DFT results

crystal; symmetry; method; lattice parameter a [Å]; b-axis length [Å]; lattice constant c [Å]; angle between the a and c axes of the conventional cell [degrees]; experimental value
Na3InP2; P21/c; DFT-r2SCAN; 9.420; 7.328; 15.27; 92.56; a = 9.401, b = 7.371, c = 15.358 Å (diffraction, on the paper's own axes)